DFT results

* Sr2ScO3F in P4/nmm, (100) surface, 6.0 Å film: DFT-HSE06 theoretical energy band gap 3.52 eV [experiment: bulk Sr2ScO3F (K2MgF4-type layered perovskite, I4/mmm): band gap 5.38 eV (powder, diffuse reflectance spectroscopy)]
* CoRh2Se2S2 in Imma: DFT-PBEsol (remark: doubtful: the cell and its end members may not have kept one structure) mixing enthalpy with respect to Fd-3m CoRh2S4 and Fd-3m CoRh2Se4 12.42 meV/atom
* HfTeH2 in R3m, (11-20) surface, 7.1 Å film: DFT-HSE06 IP 5.33 eV
* monoclinic BaH4O2Br2 in C2/c, (0 0 1) surface, 3.8 Å film: HSE12s electron affinity (EA) 1.78 eV
* irarsite (IrAsS) in P2_13: DFT-r2SCAN formation energy from the elements -0.71 eV atom⁻¹
* trigonal Ba3Fe3Si2TaO14 in P321: DFT-PBEsol (remark: not the ground state) max. atomic spin moment ms 3.694 Bohr magnetons
* monoclinic Li3PSO3 in Cm: DFT-HSE06 (remark: doubtful: it includes the strain energy of another functional's geometry) formation energy from the elements -2.09 eV atom⁻¹
* tetragonal ThRh2B2C in I4/mmm: HSE12s density of states within about 0.4 eV of the Fermi energy 0.146 states/eV per atom
* β-indium monoselenide, Al at the In position (AlIn), 1 in 16: HISS theoretical widest band gap in the vicinity of the Fermi level 1.639 eV, theoretical ε(lowest unoccupied) − ε(highest occupied) 1.639 eV [experiment: undoped InSe (P63/mmc): band gap 1.34 eV (single crystal, 17 K, optical absorption edge)]
* A15 V3Sn in Pm-3n: WC density of states within about 0.4 eV of the Fermi energy 1.404 states/eV per atom
* Cs4Mg2Cd2Sb3As in Fmm2: PET-OMat-S (machine-learned potential) transverse acoustic velocity vT in polycrystalline form 1.536 km s⁻¹, Debye temperature ΘD from the average sound velocity 152.3 K
* RbLiBr2 in P4/nmm, (100) surface, 10.0 Å film: PET-OMat-S (machine-learned potential) surface energy per unit area 0.12 J m⁻²